DFT results

Q: What does DFT-r2SCAN give for β-Mg₂SiO₄?
A: The computed VBM–CBM gap is 5.60 eV.
Measurements on Mg2SiO4 (Pnma) find an optical gap of 8.4 eV (optical absorption and reflectivity).

Task: estimate the DFT-HSE06 result for Sb₂Po₃ (C2/m, No. 12).
Answer: computed VBM–CBM gap 0.00 eV

Q: What does DFT-HSE06 give for Sr₆Gd₁₂Al₁₂O₄₁ (Cm, No. 8)?
A: The computed VBM–CBM gap is 1.26 eV.

Task: estimate the DFT-HSE06 result for MgTaF₇ (Imma, No. 74).
Answer: computed VBM–CBM gap 7.23 eV

Task: estimate the DFT-r2SCAN result for Zr2SnIrTe2 (P-4m2).
Answer: computed VBM–CBM gap 0.00 eV

Q: What does DFT-r2SCAN give for Zr₈Ru₂N₅ (P4/nmm, No. 129)?
A: The computed VBM–CBM gap is 0.00 eV.

Q: What does HSE06 with spin-orbit coupling give for Zn₃BeTe₄ (I-42m, No. 121)?
A: The computed VBM–CBM gap is 2.47 eV.

Task: estimate the DFT-HSE06 result for CdS (Imm2).
Answer: computed VBM–CBM gap 1.92 eV
Measurements on CdS (phase not stated) find a band gap of 2.42 eV (direct, bulk).

Task: estimate the DFT-r2SCAN result for Ba2Sc8Mg6Zr8PdC11 (R-3m).
Answer: computed VBM–CBM gap 0.00 eV

Q: What does DFT-HSE06 give for Gd₃NbO₇ (Cmcm, No. 63)?
A: The computed VBM–CBM gap is 4.31 eV.

Q: What does an optimally tuned hybrid with spin-orbit coupling give for Nb₇ReB₈O₃₂ (I-42m, No. 121)?
A: The computed VBM–CBM gap is 1.94 eV.

Task: estimate the DFT-HSE06 result for BaZrAs₂ (R-3m, No. 166).
Answer: computed VBM–CBM gap 0.00 eV

Q: What does DFT-HSE06 give for AcBiAl2O6 (R3)?
A: The computed VBM–CBM gap is 4.72 eV.

Q: What does DD-r2SCANH with spin-orbit coupling give for Lu2O2(CN2) (P-3m1)?
A: The computed VBM–CBM gap is 6.10 eV.

Q: What does DFT-r2SCAN give for HfTi₃ (P6₃/mmc, No. 194)?
A: The computed VBM–CBM gap is 0.00 eV.

Task: estimate the DFT-HSE06 result for Hf₃AsN₃ (R3m, No. 160).
Answer: computed VBM–CBM gap 0.25 eV

Task: estimate the DFT-HSE06 result for KLiBa2(O2)F4 (Cmc21).
Answer: computed VBM–CBM gap 4.45 eV

Task: estimate the r2SCAN+rVV10 result for Li4Ca3Si2N6 (C2/m).
Answer: computed VBM–CBM gap 2.95 eV

Q: What does r2SCAN+rVV10 give for SrSeO3 (P21/m)?
A: The computed VBM–CBM gap is 4.17 eV.

Q: What does HSEsol give for BeAl₂SnN₄ (Pmn2₁, No. 31)?
A: The computed VBM–CBM gap is 3.96 eV.

Task: estimate the DFT-HSE06 result for NaBaZrSbO₆ (R3, No. 146).
Answer: computed VBM–CBM gap 5.14 eV

Q: What does DFT-HSE06 give for TaW5TcO21 (P1)?
A: The computed VBM–CBM gap is 2.58 eV.

Q: What does DFT-HSE06 give for LiBaSr₂CuSc₂O₅Te₂ (I-4m2, No. 119)?
A: The computed VBM–CBM gap is 2.98 eV.

Task: estimate the r2SCAN+rVV10 result for KNaCdTe₂ (Pnma, No. 62).
Answer: computed VBM–CBM gap 1.74 eV

Q: What does DFT-HSE06 give for YTiNbO₆ (P2₁/c, No. 14)?
A: The computed VBM–CBM gap is 4.95 eV.

Task: estimate the r2SCAN+rVV10 result for B₃AsO₆ (P2₁3, No. 198).
Answer: computed VBM–CBM gap 5.85 eV

Q: What does DFT-HSE06 give for Al₆C₃N₂ (R-3m, No. 166)?
A: The computed VBM–CBM gap is 0.36 eV.

Task: estimate the DFT-r2SCAN result for Cs₂Mo₂O₇ (P-1, No. 2).
Answer: computed VBM–CBM gap 4.47 eV

Q: What does DFT-HSE06 give for Sr₃Pb₄Cu₂S₈ (P-1, No. 2)?
A: The computed VBM–CBM gap is 1.70 eV.

Task: estimate the evGW0 result for t-LaNbO₄.
Answer: computed VBM–CBM gap 6.78 eV
When LaNbO4 (C2/c) is measured, the optical gap is 4.35 eV (from a fit that allows for excitons, at an unstated temperature, by diffuse reflectance, on a powder).

Q: What does DFT-r2SCAN give for NaSr₄SnSe₂S₂ (P2/c, No. 13)?
A: The computed VBM–CBM gap is 1.67 eV.

Q: What does DFT-r2SCAN give for CaNi4Ge2 (I4/mcm)?
A: The computed VBM–CBM gap is 0.00 eV.